Computed values

When GeSe (Pmn21) is calculated with r2SCANh, the calculated smallest direct gap is 1.167 eV. Experimentally, GeSe (Pnma) has a smallest direct gap of 1.15 eV (single crystal, room-temperature absorption).
When zinc-blende HgTe is calculated with PBEsol (remark: without LO-TO splitting), the highest phonon wavenumber at q = 0 (without LO–TO splitting) is 110 cm^-1. Experiment gives HgTe (zinc blende, F-43m) a highest zone-centre phonon of 116 cm⁻¹ (film, 1.5 K, resonant Raman scattering).
When V4NiPd (Cmmm) ((001)-plane biaxial strain: -1.5%) is calculated with r2SCAN, the a-axis length is 3.907 Å, the b is 11.89 Å, the lattice parameter c is 3.317 Å, the mass per unit volume is 7.949 g/cm³, the average nearest-neighbor distance is 2.563 Å and the minimum first-shell distance around V is 2.563 Å.
When LaPd2Ga (P63/mmc) is calculated with r2SCAN, the cell volume per atom is 21 Å3/atom.
When PbZn3Se4 (R3m) is calculated with LDA, the E_f is -0.5 eV atom⁻¹.
When MgPt2In (I4/mmm) is calculated with PBEsol, the cell volume per atom is 16 Å3/atom.
We ran HSE06 on SiO2 (C2) ((010) plane strained biaxially by -2.4%, remaining dimensions unchanged) and found that its lowest optical phonon frequency at Γ (imaginary shown as negative) is 39.06 cm^-1.
We ran rev-vdW-DF2 on 2H-SnS2 (P-3m1) and found that its calculated smallest direct gap is 1.500 eV. Experiment gives it a smallest direct gap of 2.88 eV (optical measurement).
When WSTe (P-3m1) ((0001)-plane biaxial strain: +1.6%) is calculated with PET-MAD-S 1.6+D3(BJ) (machine-learned potential), the E_strained − E_unstrained is 5.917 meV/atom and the avg. in-plane stress (+ = tension) is 2.664 GPa.
We ran rSCAN on rutile RuO2 ((110)-plane biaxial strain: +3%) and found that its density of states N(E) averaged over approximately EF ± 0.2 eV is 0.547 states/eV per atom.
When ordered Sn0.1Si0.9 (I-4) is calculated with GFN1-xTB (tight binding), the cell volume per atom is 23 Å3/atom.
We ran HISS on PbGe4 (R3m) and found that its calculated bandgap energy is 0.0 eV.
When BaSrAg2S2Se (Cm) (at p = 3 GPa) is calculated with HSE12, the calculated smallest direct gap is 2.322 eV.
We ran PBEsol on Mg2YIr2 (I4/mmm) (in the Mg2YFe2 lattice) and found that its density of states N(E) averaged over approximately EF ± 0.2 eV is 0.416 states/eV per atom.
We ran r2SCAN on InAl5P6 (C222) and found that its mass per unit volume is 2.828 g/cm³, its average nearest-neighbor distance is 2.386 Å, its a-axis length is 5.547 Å, its b is 16.63 Å, its lattice parameter c is 5.546 Å and its mean distance d_avg of the 4 nearest atoms from the P site is 2.403 Å.
We ran PBEsol on K3InBr4 (I4/mmm) and found that its average electron effective mass is 0.39 m0.
We ran r2SCAN on Na2AlGaS4 (I-42m) (in the Na2AlGaSe4 lattice) (remark: without LO-TO splitting) and found that its highest phonon wavenumber at q = 0 (without LO–TO splitting) is 427 cm^-1.
When Ga4PAs2Sb (Pmm2) is calculated with r2SCAN (remark: doubtful), the hole effective mass (harmonic mean over directions) is 0.124 m0.
When Ti2SiC (P4/mmm) (+1% uniaxial strain along [100], other dimensions held) is calculated with HSE06, the density of states N(E) averaged over approximately EF ± 0.2 eV is 0.102 states/eV per atom, the E_strained − E_unstrained is 1.330 meV/atom and the applied uniaxial stress (σ > 0 for tension) is 3.230 GPa.
We ran HISS on Sc2Se (I4/mmm) and found that its density of states N(E) averaged over approximately EF ± 0.2 eV is 0.629 states/eV per atom.
We ran HSE06 on IrPtCu2Al4 (P3m1) and found that its E_f is -0.7 eV atom⁻¹.
When BaScF5 (P4/mmm) is calculated with r2SCAN, the mass per unit volume is 5.097 g/cm³, the average nearest-neighbor distance is 2.307 Å, the a-axis length is 3.690 Å, the lattice parameter c is 6.635 Å and the mean distance d_avg of the 8 nearest atoms from the Sc site is 2.186 Å.
When SbP (P-3m1) is calculated with LDA (remark: doubtful: it relaxed to a cell whose proportions differ from the given one's by over 8%), the cell volume per atom is 25 Å3/atom.
When ordered SrS0.5Se0.5 (P4/mmm) is calculated with PBEsol on HSE06 bands+SOC, the electron mobility averaged over all directions at 300 K is 48.29 cm²/(V s), the μe in the basal plane at 300 K is 49.65 cm²/(V s) and the electron mobility μe in the c direction at 300 K is 45.58 cm²/(V s).